{"compound": "GaB2As3 (100)", "space_group": "Imm2, no. 44", "system": "7.2 Å thick layer", "method": "PBE", "surface energy γ [J/m^2]": 0.78}
{"compound": "Sn4Ge4Se7Te", "space_group": "Pm, no. 6", "system": "neutral Te-on-Ge antisite (Te_{Ge}) (site 2 of 4), simulation box of 32 atoms", "method": "rVV10", "mean outward relaxation of the nearest neighbours around the defect [Å]": 0.210, "maximum host-atom displacement [Å]": 0.680}
{"compound": "BiSbRuFeO6", "space_group": "R3, no. 146", "method": "MACE-MPA-0 (machine-learned potential)", "C44 [GPa]": 35.48, "maximum phonon frequency at Γ (simulation cell) [cm^-1]": 559.0, "energy of mixing ΔE_mix (reference states: Bi2RuFeO6 and Sb2RuFeO6, both in space group R3) [meV per atom]": -3.980}
{"compound": "MoReS4", "space_group": "Pm, no. 6", "method": "rev-vdW-DF2", "average volume per atom [Å³/atom]": 17.8}
{"compound": "platinum ditelluride (10-10)", "space_group": "P-3m1, no. 164", "system": "3.5 Å thick layer", "method": "PBEsol", "CBM depth below vacuum [eV]": 4.28}
{"compound": "silver (001)", "space_group": "Fm-3m, no. 225", "system": "12.4 Å thick layer", "method": "LDA", "remark": "doubtful: it includes the strain energy of another functional's geometry", "surface energy γ [J/m^2]": 1.22, "experimental value": "Ag (Fm-3m): mean surface energy 1.14 J/m² (crystal-vapor)"}
{"compound": "Bi2Sb4Te6Se3", "system": "sheet", "method": "PET-OMAD-S (machine-learned potential)", "mixing enthalpy ΔH_mix with respect to Bi2Sb4Te9 and Bi2Sb4Se9 in the same 2D structure [meV per atom]": 8.370}
{"compound": "LaNi2Si", "space_group": "R-3m", "method": "LDA", "average volume per atom [Å³/atom]": 16.6, "experimental value": "volume 17.63 Å³/atom (293 K, diffraction)"}
{"compound": "CsTlMg2Cl6", "space_group": "P-6m2, no. 187", "method": "PET-OMAD-S (machine-learned potential)", "average volume per atom [Å³/atom]": 26.2}
{"compound": "ordered Ga0.75Al0.25As (010)", "space_group": "Cm, no. 8", "system": "8.2 Å thick layer", "method": "PBE", "mean NN distance [Å]": 2.474, "distance between the top and bottom atomic planes of the slab [Å]": 6.640, "shortest interatomic distance d_min [Å]": 2.450}
{"compound": "AgCu4Al5 (010)", "space_group": "Cm, no. 8", "system": "8.2 Å thick layer", "method": "PBEsol+D3(BJ)", "remark": "doubtful: it includes the strain energy of another functional's geometry", "surface energy γ [J/m^2]": 1.98}
{"compound": "indium (0001)", "space_group": "R-3m, no. 166", "system": "5.7 Å thick layer", "method": "PBE", "mean NN distance [Å]": 3.353, "distance between the top and bottom atomic planes of the slab [Å]": 2.780, "shortest interatomic distance d_min [Å]": 3.353}